Calculated properties

When tetragonal AgCd$_{2}$GaSe$_{4}$ [I$\bar{4}$2m] is calculated with PET-OMat-S+D3(BJ) (machine-learned potential), the cell volume per atom is 27 Å³ per atom.
When YAuZnAl2 [I4mm] is calculated with r2SCAN meta-GGA, the cell volume per atom is 19 Å³ per atom.
When rhombohedral LaH$_{2}$Br [R$\bar{3}$m] is calculated with PET-MAD-S 1.6+D3(BJ) (machine-learned potential), the cell volume per atom is 19 Å³ per atom.
When tetragonal AlRu$_{2}$B$_{2}$ [P4/mbm] is calculated with MACE-MPA-0 (machine-learned potential) (remark: doubtful: it relaxed to a cell whose proportions differ from the given one's by over 8%), the cell volume per atom is 10 Å³ per atom.
When VRh3 [Pm-3m] (+1.5% uniaxial strain along [111]) is calculated with OFR2, the cell volume per atom is 13 Å³ per atom. Experimentally, unstrained VRh3 (Pm-3m) has a volume of 13.55 Å³/atom (diffraction).
When trigonal In$_{2}$AlAsSb$_{2}$ [P3m1] is calculated with LC-ωPBE, the cell volume per atom is 29 Å³ per atom.
When orthorhombic LaLuAg$_{2}$Cu$_{2}$Zn$_{6}$ [Imm2] is calculated with r2SCAN meta-GGA, the cell volume per atom is 17 Å³ per atom.
When tetragonal AgHg$_{2}$AlSe$_{4}$ [I$\bar{4}$2m] is calculated with DFT (PBEsol), the cell volume per atom is 26 Å³ per atom.
When tetragonal Al$_{6}$P$_{5}$As [P$\bar{4}$m2] (+1.6% uniaxial strain along [001]) is calculated with SOGGA11, the cell volume per atom is 21 Å³ per atom.
When cubic NiCuIn [F$\bar{4}$3m] is calculated with HSE06 hybrid DFT, the cell volume per atom is 17 Å³ per atom.
When trigonal Sr$_{3}$Fe$_{2}$PbO$_{9}$ [P$\bar{3}$m1] is calculated with HSE12s, the cell volume per atom is 12 Å³ per atom.
We ran DFT (PBEsol) on triclinic ordered Cs$_{0.5}$K$_{0.5}$HO [P1] (remark: doubtful: it relaxed to a cell whose proportions differ from the given one's by over 8%) and found that its cell volume per atom is 16 Å³ per atom.
We ran HSE06+D3(BJ) on IrTeCl [P3m1] and found that its cell volume per atom is 22 Å³ per atom.
We ran optB86b-vdW on orthorhombic Mo$_{4}$W$_{3}$Al [Pmmm] and found that its cell volume per atom is 16 Å³ per atom.
We ran PET-OMAD-S (machine-learned potential) on tetragonal MoAuAl [I4mm] and found that its cell volume per atom is 15 Å³ per atom.
We ran GFN1-xTB (tight binding) on trigonal ordered Ge$_{0.25}$Si$_{0.75}$ [P3m1] (at 4 GPa) and found that its cell volume per atom is 22 Å³ per atom.
When VSbO5 [C2/c] is calculated with r2SCAN meta-GGA, the cell volume per atom is 14 Å³ per atom.
When hexagonal Ta$_{3}$AlC$_{2}$ [P6$_{3}$/mmc] (+1.5% uniaxial strain along [1-100]) is calculated with PET-OMAD-S (machine-learned potential), the cell volume per atom is 13 Å³ per atom. Experiment gives unstrained Ta3AlC2 (P63/mmc) a volume of 13.18 Å³/atom (293 K, diffraction).
We ran DFT (PBEsol) on tetragonal LaCoPtAs$_{2}$ [I$\bar{4}$m2] and found that its cell volume per atom is 18 Å³ per atom.
When Y3LuB4 [Cm] (-1.6% biaxial strain in the (001) plane) is calculated with r2SCAN meta-GGA, the cell volume per atom is 18 Å³ per atom.
We ran HISS+SOC on tetragonal CoPdP [P4/nmm] and found that its cell volume per atom is 12 Å³ per atom.
We ran BEEF-vdW on CsLaSe2O8 [P-3m1] and found that its cell volume per atom is 23 Å³ per atom.
When rhombohedral Nb$_{2}$N [R$\bar{3}$m] is calculated with TPSS, the cell volume per atom is 14 Å³ per atom.
We ran HISS on Sr2Pd3 [Immm] and found that its cell volume per atom is 24 Å³ per atom.